{"formula": "ReSTe", "sg": "P-6m2", "xc": "rVV10", "remark": "without LO-TO splitting", "highest-frequency Γ mode without LO–TO splitting [cm⁻¹]": 365}
{"formula": "SnB2ZrS3O3", "sg": "P1", "xc": "r2SCAN meta-GGA", "remark": "without LO-TO splitting", "highest-frequency Γ mode without LO–TO splitting [cm⁻¹]": 1306}
{"formula": "Pd3Zn", "sg": "Pm-3m", "case": "-0.75% (001) biaxial strain", "xc": "HSE06 hybrid DFT", "remark": "without LO-TO splitting", "highest-frequency Γ mode without LO–TO splitting [cm⁻¹]": 218}
{"formula": "Mn2FeIn", "sg": "F-43m", "case": "cell parameters taken from Mn2FeAl", "xc": "PET-OMat-S (machine-learned potential)", "remark": "without LO-TO splitting", "highest-frequency Γ mode without LO–TO splitting [cm⁻¹]": 327}
{"formula": "BaCd2O3", "sg": "P-3m1", "xc": "PET-OMAD-S (machine-learned potential)", "remark": "without LO-TO splitting", "highest-frequency Γ mode without LO–TO splitting [cm⁻¹]": 483}
{"formula": "Hg2GeSiAs4", "sg": "I-4", "xc": "PET-OMat-S (machine-learned potential)", "remark": "without LO-TO splitting", "highest-frequency Γ mode without LO–TO splitting [cm⁻¹]": 345}
{"formula": "HfW2O8", "sg": "P-3m1", "case": "-0.8% (0001) biaxial strain", "xc": "rVV10", "remark": "doubtful: it relaxed to a cell whose proportions differ from the given one's by over 8%; without LO-TO splitting", "highest-frequency Γ mode without LO–TO splitting [cm⁻¹]": 1017}
{"formula": "BaCaBO3F", "sg": "P-6", "xc": "DFT-LDA", "remark": "without LO-TO splitting", "highest-frequency Γ mode without LO–TO splitting [cm⁻¹]": 1294}
{"formula": "Ti2Mo3WC3", "sg": "P3m1", "xc": "DFT (PBEsol)", "remark": "without LO-TO splitting", "highest-frequency Γ mode without LO–TO splitting [cm⁻¹]": 679}
{"formula": "delta′-Ti2N", "case": "-1% (100) biaxial strain", "xc": "GFN1-xTB (tight binding)", "remark": "without LO-TO splitting", "highest-frequency Γ mode without LO–TO splitting [cm⁻¹]": 344}
{"formula": "c-BN", "case": "under +4.5% shear between [110] and [001]", "experiment": "unstrained BN (zinc blende (cubic), F-43m): highest zone-centre phonon = 1056 cm⁻¹ (Raman scattering)", "xc": "r2SCAN meta-GGA", "remark": "without LO-TO splitting", "highest-frequency Γ mode without LO–TO splitting [cm⁻¹]": 1105}
{"formula": "FePt2Ni", "sg": "P4/mmm", "case": "-0.75% uniaxial deformation along [001]", "xc": "MACE-MPA-0 (machine-learned potential)", "remark": "without LO-TO splitting", "highest-frequency Γ mode without LO–TO splitting [cm⁻¹]": 208}
{"formula": "alpha-Si3N4", "experiment": "highest zone-centre phonon = 1034 cm⁻¹ (powder, Raman spectroscopy at room temperature)", "xc": "DFT (PBEsol)", "remark": "without LO-TO splitting", "highest-frequency Γ mode without LO–TO splitting [cm⁻¹]": 1013}
{"formula": "GeTe2", "sg": "Fdd2", "case": "-3% biaxial strain in the (001) plane", "xc": "PET-OMat-S+D3(BJ) (machine-learned potential)", "remark": "without LO-TO splitting", "highest-frequency Γ mode without LO–TO splitting [cm⁻¹]": 253}
{"formula": "TaPt", "sg": "Pmma", "case": "+2% uniaxial deformation along [001]", "xc": "r2SCAN meta-GGA", "remark": "without LO-TO splitting", "highest-frequency Γ mode without LO–TO splitting [cm⁻¹]": 179}
{"formula": "α-PbO", "sg": "P4/nmm", "xc": "DFT-LDA", "remark": "without LO-TO splitting", "highest-frequency Γ mode without LO–TO splitting [cm⁻¹]": 443}
{"formula": "LaAg", "sg": "Cmcm", "xc": "BEEF-vdW", "remark": "without LO-TO splitting", "highest-frequency Γ mode without LO–TO splitting [cm⁻¹]": 118}
{"formula": "rhombohedral Sb", "sg": "R-3m", "case": "-3% (10-10) biaxial strain", "experiment": "unstrained Sb (rhombohedral beta-phase (grey arsenic type), R-3m): highest zone-centre phonon = 149.2 cm⁻¹ (Raman spectroscopy)", "xc": "PET-OMAD-S (machine-learned potential)", "remark": "without LO-TO splitting", "highest-frequency Γ mode without LO–TO splitting [cm⁻¹]": 124}
{"formula": "Ta4Mo", "sg": "R-3m", "case": "+1.5% uniaxial strain along [11-20]", "xc": "EAM (force field)", "remark": "without LO-TO splitting", "highest-frequency Γ mode without LO–TO splitting [cm⁻¹]": 186}
{"formula": "GaAsS4", "sg": "I-4", "xc": "r²SCAN+D4", "remark": "without LO-TO splitting", "highest-frequency Γ mode without LO–TO splitting [cm⁻¹]": 412}
{"formula": "Y2CoPtB", "sg": "P4/mmm", "xc": "DFT (PBEsol)", "remark": "without LO-TO splitting", "highest-frequency Γ mode without LO–TO splitting [cm⁻¹]": 782}
{"formula": "Al3BN4", "sg": "P-43m", "case": "(110) plane strained biaxially by +1%, remaining dimensions unchanged", "xc": "DFT (PBEsol)", "remark": "without LO-TO splitting", "highest-frequency Γ mode without LO–TO splitting [cm⁻¹]": 747}
{"formula": "SrRuHgH6", "sg": "R3m", "xc": "r2SCAN meta-GGA", "remark": "without LO-TO splitting", "highest-frequency Γ mode without LO–TO splitting [cm⁻¹]": 1878}
{"formula": "Ba2SnPbO6", "sg": "C2/m", "case": "+2% uniaxial deformation along [100]", "xc": "MACE-MPA-0 (machine-learned potential)", "remark": "without LO-TO splitting", "highest-frequency Γ mode without LO–TO splitting [cm⁻¹]": 626}
{"formula": "ilmenite CdSnO3", "sg": "R-3", "case": "(10-10) plane strained biaxially by +2.4%, remaining dimensions unchanged", "xc": "r2SCAN meta-GGA", "remark": "without LO-TO splitting", "highest-frequency Γ mode without LO–TO splitting [cm⁻¹]": 588}
{"formula": "Ba2PbSnSe3S", "sg": "Pm", "case": "+2% [001] uniaxial strain, lateral dimensions fixed", "xc": "DFT (PBEsol)", "remark": "without LO-TO splitting", "highest-frequency Γ mode without LO–TO splitting [cm⁻¹]": 189}
{"formula": "ScTaO4", "sg": "I-4m2", "xc": "DFT (PBEsol)", "remark": "without LO-TO splitting", "highest-frequency Γ mode without LO–TO splitting [cm⁻¹]": 674}
{"formula": "ZrRu2N3", "sg": "P4/mmm", "xc": "PET-OMat-S (machine-learned potential)", "remark": "without LO-TO splitting", "highest-frequency Γ mode without LO–TO splitting [cm⁻¹]": 538}
{"formula": "rocksalt SrO", "sg": "Fm-3m", "case": "+1.5% uniaxial deformation along [001]", "experiment": "unstrained SrO (Fm-3m): highest zone-centre phonon = 227 cm⁻¹ (infrared dielectric response)", "xc": "r2SCAN meta-GGA", "remark": "without LO-TO splitting", "highest-frequency Γ mode without LO–TO splitting [cm⁻¹]": 226}
{"formula": "Sr2Ge", "sg": "Fm-3m", "xc": "DFT (PBEsol)", "remark": "without LO-TO splitting", "highest-frequency Γ mode without LO–TO splitting [cm⁻¹]": 119}
{"formula": "TiNbPtAl3", "sg": "Amm2", "xc": "DFT (PBEsol)", "remark": "without LO-TO splitting", "highest-frequency Γ mode without LO–TO splitting [cm⁻¹]": 366}
{"formula": "LiAg2Si", "sg": "Fm-3m", "case": "on the lattice of LiCu2Si", "xc": "HSE12s+SOC", "remark": "without LO-TO splitting", "highest-frequency Γ mode without LO–TO splitting [cm⁻¹]": 482}